SnZrCl₆ [R3̄]
functional: SOGGA
wavenumber of the lowest-lying optical phonon at the Brillouin zone centre (negative if imaginary): 50.85 cm-1
⟨ε∞⟩: 4.900
directionally averaged long-wavelength refractive index: 2.213

ordered ScGe₀.₅Sn₀.₅O₃ [R3]
functional: SevenNet-0 (machine-learned potential)
atomic volume: 13 Å^3/atom

K2ScSbTe2S2 [P2/m]
functional: r2SCAN
effective mass of electrons: 0.40 m0

LuTaS4 [C2/c]
functional: PBEsol
wavenumber of the lowest-lying optical phonon at the Brillouin zone centre (negative if imaginary): 69.69 cm-1

Sr₃BPO₃ [P6₃/mmc]
functional: r2SCAN+D3(BJ)
formation enthalpy: -2.6 eV atom⁻¹

ordered In₀.₂Al₀.₈P₀.₂As₀.₈ [R3m], under biaxial strain of +3% in the (0001) plane
functional: PBEsol
wavenumber of the lowest-lying optical phonon at the Brillouin zone centre (negative if imaginary): 42.42 cm-1
κl,avg (300 K): 19.08 W m-1 K-1
κL perpendicular to c at 300 K: 24.60 W m-1 K-1
lattice thermal conductivity (κxx + κyy + κzz)/3 at 300 K with one isotope per element: 19.09 W m-1 K-1

SnGe₂O₆ [Ima2]
functional: HSE06
remark: without LO-TO splitting
highest optical phonon frequency at Γ: 972 cm-1

Bi4SSeTe4 [Pm]
functional: rVV10
remark: without LO-TO splitting
highest optical phonon frequency at Γ: 185 cm-1

Sr₂CdSb₂ [Cmc2₁]
functional: r2SCAN
crystallographic density Dx: 5.173 g/cm^3
mean NN distance: 3.070 Å
unit-cell parameter a: 4.770 Å
unit cell dimension b: 17.95 Å
lattice constant c: 7.965 Å
⟨d⟩ from the Cd site to its 4 NNs: 2.946 Å

Ta₂ZrCN₂ [P3m1]
functional: r2SCAN
average DOS within approximately ±0.2 eV of the Fermi level: 0.386 states/eV per atom

Rb₄CdP₂ [R3̄m]
functional: PBEsol
remark: without LO-TO splitting
highest optical phonon frequency at Γ: 342 cm-1

LaTi₂PdIr [I4mm]
functional: r2SCAN
crystallographic density Dx: 8.668 g/cm^3
mean NN distance: 2.699 Å
unit-cell parameter a: 4.373 Å
lattice constant c: 10.69 Å
⟨d⟩ from the Ir site to its 5 NNs: 2.549 Å

SnSi₂ [P3m1], under biaxial strain of +2.4% in the (0001) plane
functional: r2SCAN
E_strain: 13.89 meV per atom
mean in-plane stress σ∥ (positive = tensile): 3.601 GPa

Hf2ZrS3Se3 [P3m1], at 0.5 GPa
functional: r2SCAN+D3(BJ)
atomic volume: 24 Å^3/atom

Sr₂Ca₂SbBiO [I4mm], under uniaxial strain of -1% in the [001] direction
functional: MS-PBEl
E_strain: 0.694 meV per atom
σ (uniaxial, tension positive): -0.706 GPa

TiAgB [Cmcm], +2.4% biaxial strain in the (100) plane, other dimensions held
functional: AM05
average DOS within approximately ±0.2 eV of the Fermi level: 0.462 states/eV per atom

La₄Ti₃O₁₂ [R3̄], under biaxial strain of +1.5% in the (0001) plane
functional: r2SCAN
unit-cell parameter a: 5.646 Å
lattice constant c: 25.92 Å
crystallographic density Dx: 6.206 g/cm^3
mean NN distance: 2.032 Å
smallest first-neighbour distance of lanthanum: 2.443 Å
longest La–neighbour distance in the first coordination sphere: 2.813 Å
measured: unstrained La4Ti3O12 (R-3): a = 5.561, c = 26.24 Å (diffraction)

LiVI3 [P63/mmc]
functional: B3LYP
remark: not the ground state
wavenumber of the lowest-lying optical phonon at the Brillouin zone centre (negative if imaginary): -179.8 cm-1

SrScInSnO₆ [R3]
functional: r2SCAN+D3(BJ)-ATM
remark: doubtful
orientationally averaged effective hole mass (harmonic average): 2.533 m0

ScTaIr2 [Pm]
functional: SG4
atomic volume: 16 Å^3/atom

SiGe13 [I-4m2]
functional: PET-OMat-S (machine-learned potential)
wavenumber of the lowest-lying optical phonon at the Brillouin zone centre (negative if imaginary): 49.06 cm-1
κl,avg (300 K): 30.89 W m-1 K-1
κL perpendicular to c at 300 K: 35.91 W m-1 K-1
lattice thermal conductivity (κxx + κyy + κzz)/3 at 300 K with one isotope per element: 33.99 W m-1 K-1

MgAl2GeN4 [I-42m]
functional: PBEsol
static dielectric constant κ: 9

GaCl [C2/m]
functional: MACE-MPA-0+D3(BJ) (machine-learned potential)
remark: doubtful: it relaxed to a cell whose proportions differ from the given one's by over 8%
wavenumber of the lowest-lying optical phonon at the Brillouin zone centre (negative if imaginary): 74.80 cm-1

zinc-blende MgSe, under biaxial strain of -1.2% in the (001) plane
functional: PBEsol
E_strain: 1.091 meV per atom
mean in-plane stress σ∥ (positive = tensile): -0.515 GPa

Ag2CuAsS4 [I-42m]
functional: HISS
calculated lowest direct band-gap energy E_dir: 1.948 eV
orientationally averaged effective hole mass (harmonic average): 0.432 m0

Hf₂N₂O [I4/mmm]
functional: PBEsol
remark: without LO-TO splitting
highest optical phonon frequency at Γ: 797 cm-1

Y2ScInN4 [Cmmm], at 2 GPa
functional: vdW-DF
atomic volume: 14 Å^3/atom

AuAlSe₂ [P4₂/m]
functional: PET-OMAD-S (machine-learned potential)
remark: without LO-TO splitting
highest optical phonon frequency at Γ: 411 cm-1

scheelite-type CaMoO₄, under uniaxial strain of +1.5% in the [110] direction
functional: r2SCAN
atomic volume: 13 Å^3/atom
measured: unstrained CaMoO4 (I41/a): volume = 12.99 Å³/atom (298 K, diffraction)

BeCu₂SnTe₄ [I4̄], under uniaxial strain of -0.8% in the [100] direction
functional: r2SCAN
atomic volume: 27 Å^3/atom

CuCdGaS₃ [Cm]
functional: HISS
atomic volume: 21 Å^3/atom

Nb₆Cr [C2/m], under uniaxial strain of +1% in the [100] direction
functional: HSE12s
atomic volume: 17 Å^3/atom